{"formula": "(211) cubic V3Zn surface", "sg": "Pm-3n", "case": "slab: large", "xc": "RPBE", "adsorption energy of H by RPBE [eV]": -0.90, "adsorption energy of OH by RPBE [eV]": -1.769, "adsorption energy of H less that of OH by RPBE [eV]": 0.87}
{"formula": "orthorhombic La4O4Se3", "sg": "Amm2", "xc": "optB86b-vdW", "volume [Å³ per atom]": 21, "experiment": "volume = 21.02 Å³/atom (298 K, diffraction)"}
{"formula": "(001) orthorhombic C4Lu2NiSc surface", "sg": "Immm", "xc": "RPBE", "adsorption energy of O by RPBE [eV]": -1.777}
{"formula": "tetragonal Ca15Cu16FeO32", "sg": "I4/mmm", "xc": "r²SCAN+U", "remark": "the magnetic order is undecided", "largest atomic moment [μB]": 3.65, "magnetisation [T]": 0.06}
{"formula": "(021) monoclinic LaMo16O48Y15 surface", "sg": "Cm", "xc": "r²SCAN+U", "surface energy [J/m²]": 1.6}
{"formula": "tetragonal Ga2Mg6Sr", "sg": "P4/mmm", "xc": "r2SCAN meta-GGA", "bulk modulus [GPa]": 42}
{"formula": "monoclinic CCrMo", "sg": "P21/c", "case": "spin-restricted", "xc": "r2SCAN meta-GGA", "volume [Å³ per atom]": 11}
{"formula": "orthorhombic zinc silicon nitride", "sg": "Pna21", "xc": "r²SCAN+rVV10", "energy of formation [eV per atom]": -1.0}
{"formula": "tetragonal In2Mg4N", "sg": "I41/amd", "xc": "r2SCAN meta-GGA", "net moment [μB per atom]": 0.0}
{"formula": "ilmenite-type O3SnTi", "sg": "R-3", "case": "carriers: holes", "xc": "HSE06 with spin-orbit coupling where it matters, averaged at 300 K, over all directions", "mean hole mass in HSE06 [mₑ]": 0.44}
{"formula": "monoclinic Ag3CdF6", "sg": "P21/c", "xc": "HSE06 hybrid DFT", "calculated least direct gap [eV]": 1.51}
{"formula": "monoclinic Cs3HSe2", "sg": "P21/c", "xc": "HSE06 hybrid DFT", "calculated least direct gap [eV]": 2.89, "calculated band gap with spin-orbit coupling [eV]": 2.69}
{"formula": "monoclinic Ge7O32OsZr8", "sg": "C2", "xc": "HSE06 hybrid DFT", "calculated band gap [eV]": 2.2}
{"formula": "La6CoPd2", "sg": "P21/c", "xc": "r2SCAN meta-GGA", "remark": "the magnetic order is undecided", "largest atomic moment [μB]": 0.13, "magnetisation [T]": 0.05, "size of the spin polarisation at Fermi level [%]": 11}
{"formula": "monoclinic B4Ga8O18", "sg": "Cm", "xc": "r2SCAN meta-GGA", "density [g/cm³]": 4.35, "energy above competing phases [meV/atom]": 31, "cohesive energy [eV/atom]": 5.51}
{"formula": "tetragonal Be2CuGaTe4", "sg": "I-4", "xc": "derived from HSE06, and from the study of doping limits (r²SCAN, against HSE06's band edges)", "span between the two doping limits [eV]": 0.93}